* PdNi3 (space group C2/m): r²SCAN net magnetization 0.67 μ_B/atom; vs experiment: Ni0.75Pd0.25 (alloy, Fm-3m): saturation moment per atom = 0.59 μB
* Cu3Au-type Mn3Sb: r²SCAN net magnetization 2.84 μ_B/atom
* PtCoGa (space group P-1): GGA-PBEsol net magnetization 0.36 μ_B/atom
* TaMoFe4 (space group P-3m1), (10-10) surface, 4.0 Å film: PBEsol+SOC net magnetization 1.07 μ_B/atom